Simulation summary

[r²SCAN+rVV10] cubic In1 La1 Se2 [#227]: bulk modulus = 42 GPa
[r2SCAN] monoclinic Mo1 O6 W1 [#7]: bulk modulus = 43 GPa
[r2SCAN] cubic K1 Zn13 [#226]: bulk modulus = 77 GPa
[r²SCAN+rVV10] monoclinic Cs2 In2 S3 Te1 [#8]: bulk modulus = 16 GPa
[r2SCAN] hexagonal perovskite BaNiO3: bulk modulus = 99 GPa
[r2SCAN] rhombohedral Be6 Co1 [#148]: bulk modulus = 140 GPa
[r2SCAN] orthorhombic K1 Ta1 Te3 [#62]: bulk modulus = 21 GPa
[r2SCAN] Lu2O3 [Pbcn]: bulk modulus = 173 GPa [measured: Lu2O3 (Ia-3): bulk modulus = 144 GPa (powder, equation of state)]